{"compound": "ordered SnSSe0.75Te0.25", "space_group": "P3m1, #156", "method": "r²SCAN+rVV10", "remark": "doubtful: it includes the strain energy of another functional's geometry", "E_f [eV per atom]": -0.45}
{"compound": "AgCNS", "space_group": "C2/c, #15", "system": "-1.5% equibiaxial strain in (100)", "method": "DFT (PBEsol)", "remark": "doubtful: it relaxed to a cell whose proportions differ from the given one's by over 8%", "cell volume per atom [Å^3/atom]": 17.2, "experiment": "unstrained AgCNS (C2/c): volume = 17.71 Å³/atom (diffraction)"}
{"compound": "BaBe2CdB2O6F2", "space_group": "P-3, #147", "method": "PET-OMat-S (machine-learned potential)", "lowest zone-center optical phonon frequency (negative if imaginary) [cm-1]": 76.88}
{"compound": "Nb3WFe2 intermetallic", "space_group": "P4/mmm, #123", "method": "DFT (PBEsol)", "ρ_calc [g/cm³]": 10.68, "mean nearest-neighbor separation [Å]": 2.671, "unit-cell edge length a [Å]": 3.120, "cell length c [Å]": 9.168, "average Nb-site bond length (14 nearest neighbors) [Å]": 2.862}